First-principles data

Task: estimate the DFT-PBEsol result for Ba2Ag2CSe [P-6m2] (at 0.5 GPa) (remark: doubtful).
Answer: electronic DOS in a window of about ±0.2 eV centered on the Fermi energy 0.095 states/eV per atom

Task: estimate the DFT-PBE result for Ba3Zr2SnO9 [P4/mmm] (at 4 gigapascals).
Answer: m_e* 0.44 mₑ

Task: estimate the DFT (LDA) result for Fe2SiO4 [Fmm2] (shear strain of +6.75% between the [010] and [100] directions) (remark: doubtful).
Answer: electronic DOS in a window of about ±0.4 eV centered on the Fermi energy 0.580 states/eV per atom

In the lab, GaAlO3 (alloy, R-3c) shows a band gap of 6.45 eV (film, XPS energy-loss onset).
Q: What does GW (G₀W₀@PBE) give for GaAlO3 [P21] (-0.75% uniaxial strain along [100])?
A: The calculated lowest direct bandgap is 6.006 eV.